## CaAg₂Ga₃ [P6/mmm]
r2SCAN+SOC results
cell volume per atom: 19.1 Å³/atom

## MgCdZn₂O₄ [Cmmm]
vdW-DF2 results
cell volume per atom: 11.5 Å³/atom

## Ca₂Pd₄SiGeBi₂ [Amm2]
r²SCAN results
cell volume per atom: 21.5 Å³/atom

## Pb₂OSe [I-42d]
r²SCAN results
cell volume per atom: 29.2 Å³/atom

## CaZnGa₂Si [Imm2]
PET-OMat-S (machine-learned potential) results
cell volume per atom: 19.6 Å³/atom

## ordered PbSe₀.₂Te₀.₈ [C2/m], +1% biaxial strain in the (010) plane
r²SCAN results
cell volume per atom: 34.2 Å³/atom

## ZnGa₂SiN₄ [I-42m]
r2SCAN-L results
cell volume per atom: 10.9 Å³/atom

## HfNbSi₂CGe₃ [Cm]
MACE-MPA-0 (machine-learned potential) results
cell volume per atom: 16.8 Å³/atom

## BaMg3La2 [P4/mmm], -4.5% uniaxial strain along [110]
HISS results
cell volume per atom: 34.3 Å³/atom

## rutile VO2 [P42/mnm]
HSE06 results
cell volume per atom: 9.7 Å³/atom
experimental value: volume = 9.77 Å³/atom (diffraction)

## ZrAgIn [Cmcm]
HSE06 results
cell volume per atom: 20.5 Å³/atom

## Ge₂S₃ [R-3], +1% uniaxial strain along [0001]
rVV10 results
cell volume per atom: 21.9 Å³/atom

## Cs2MgPbS4 [I-42m]
r²SCAN results
cell volume per atom: 30.8 Å³/atom

## Cd₃GeN [Pm-3m]
MS2 results
cell volume per atom: 18.8 Å³/atom

## RhSbSe [P213]
r²SCAN results
cell volume per atom: 20.1 Å³/atom

## Rb₄I₃BrF₄ [Amm2]
r²SCAN results
cell volume per atom: 29.6 Å³/atom

## TaNb₂N₃ [P4/mmm]
PET-OMAD-S (machine-learned potential) results
cell volume per atom: 12.5 Å³/atom

## cinnabar (mercuric sulfide)
LDA results
cell volume per atom: 22.0 Å³/atom
experimental value: volume = 23.55 Å³/atom (diffraction)

## NbMoSe₃Te [P3m1], -3% biaxial strain in the (0001) plane
HSE06+D3(BJ) results
cell volume per atom: 19.6 Å³/atom

## Zr2WIn [P4/mmm]
PBEsol results
cell volume per atom: 19.9 Å³/atom

## FeNi₄Ge₃ [P4/mmm]
HSE06 results
remark: doubtful
cell volume per atom: 12.4 Å³/atom

## LaNiO₄ [P-1], +2% uniaxial strain along [001]
PET-OMat-S (machine-learned potential) results
cell volume per atom: 13.2 Å³/atom

## In₄Ga₂P₃As₃ [P3m1], at 4 GPa
r2SCAN+rVV10 results
cell volume per atom: 23.7 Å³/atom

## La₃Y₃Zn₃AlGa₂ [Imm2]
r²SCAN results
cell volume per atom: 25.0 Å³/atom